First-principles data

We ran PET-OMat-S (machine-learned potential) on MoSi (space group P-6m2) and found that its volume is 14.8 Å³/atom.
When Mn2AlB2 MAB phase (space group Cmmm) is calculated with DFT-PBEsol, the volume is 8.8 Å³/atom. In experiments on it, the volume is 9.35 Å³/atom (diffraction).
We ran DFT-PBEsol on antifluorite K2Se and found that its volume is 36.9 Å³/atom. Measurements on it find a volume of 37.69 Å³/atom (diffraction).
We ran DFT (LDA) on Cu3In2O6Sc (space group C2/m) and found that its volume is 13.1 Å³/atom.
We ran LDA+U on h-O3W (space group P6/mmm) and found that its volume is 14.9 Å³/atom. In the lab, it shows a volume of 14.99 Å³/atom (diffraction).
We ran PET-MAD-S 1.6 (machine-learned potential) on AlB3N3P (space group Cm) and found that its volume is 9.9 Å³/atom.
When ilmenite NaBiO3 (space group R-3) is calculated with DFT-r2SCAN, the volume is 14.3 Å³/atom. Measurements on it find a volume of 14.31 Å³/atom (diffraction).
We ran DFT-PBEsol on Na3CuI4 (space group P-43m) and found that its volume is 38.6 Å³/atom.
When HfZrO4 (space group I-4m2) is calculated with DFT-r2SCAN, the volume is 14.2 Å³/atom.
We ran MACE-MPA-0 (machine-learned potential) on Ru2PSb (space group Pmn21) and found that its volume is 15.8 Å³/atom.
When GaSb3Se4Te2 (space group Cm) is calculated with PET-MAD-S 1.6+D3(BJ) (machine-learned potential), the volume is 27.3 Å³/atom.
We ran PET-OMAD-S (machine-learned potential) on AuNa2 (space group I4/mcm) and found that its volume is 24.6 Å³/atom. As measured, it has a volume of 25.31 Å³/atom (diffraction).
We ran PET-OMat-S (machine-learned potential) on MoRb4S3Se (space group R3m) and found that its volume is 35.4 Å³/atom.
We ran rigid-ion Morse (force field) on orthorhombic BaO3Si and found that its volume is 16.5 Å³/atom.
When ZnTe (space group F-43m) is calculated with DFT-PBEsol, the volume is 27.9 Å³/atom. As measured, it has a volume of 28.08 Å³/atom (diffraction).
When Hf2O10STe (space group Pmc21) is calculated with DFT-PBE, the volume is 17.7 Å³/atom.
We ran DFT-PBE on BaSn (space group Cmcm) and found that its volume is 40.3 Å³/atom. When BaSn (Cmcm) is measured, the volume is 38.53 Å³/atom (diffraction).
When Y2ZrSiO7 (space group Cm) is calculated with DFT (LDA), the volume is 14.1 Å³/atom.
When Bi2Na2S3Te (space group Cm) is calculated with PET-MAD-S 1.6 (machine-learned potential), the volume is 26.1 Å³/atom.
We ran GFN1-xTB (tight binding) on HfN4Si2 (space group Pm) and found that its volume is 12.9 Å³/atom.
We ran PBE+D3(BJ) on AsP3 (space group Cm) and found that its volume is 18.7 Å³/atom.
When AlCl3 (space group C2/m) is calculated with PBE+D3(BJ), the volume is 22.1 Å³/atom. Measurements on it find a volume of 22.09 Å³/atom (diffraction).
We ran DFT-r2SCAN on C6N2Nb4Ta3V (space group Cm) and found that its volume is 11.1 Å³/atom.
We ran revPBE on GeSiSn2 (space group Cm) and found that its volume is 24.1 Å³/atom.
When NaSn3 (space group Pm-3m) is calculated with revTPSS, the volume is 25.7 Å³/atom.
We ran DFT (LDA) on RbAu5 (space group P6/mmm) (remark: doubtful: the k-mesh, or the interpolation on it, may be too coarse) and found that its volume is 20.9 Å³/atom. As measured, RbAu5 (P6/mmm) has a volume of 21.30 Å³/atom (diffraction).
When STeW (space group Pm) is calculated with PBE+D3(BJ), the volume is 21.3 Å³/atom.
We ran PET-MAD-S 1.6 (machine-learned potential) on InLa3 (space group Fm-3m) and found that its volume is 31.8 Å³/atom. Experimentally, InLa3 (Pm-3m) has a volume of 32.88 Å³/atom (diffraction).
When Mo2N (space group R-3m) is calculated with PET-OMat-S (machine-learned potential), the volume is 12.1 Å³/atom. As measured, Mo2N (I41/amd) has a volume of 11.76 Å³/atom (diffraction).
We ran PET-OMat-S (machine-learned potential) on HfSi8Ta3Ti4 (space group Pmm2) and found that its volume is 15.7 Å³/atom.
We ran DFT-r2SCAN on MgMn6Sn6 (space group P6/mmm) and found that its volume is 19.3 Å³/atom.
We ran DFT-PBEsol on GeMg2O8SiZn2 (space group Imm2) and found that its volume is 10.0 Å³/atom.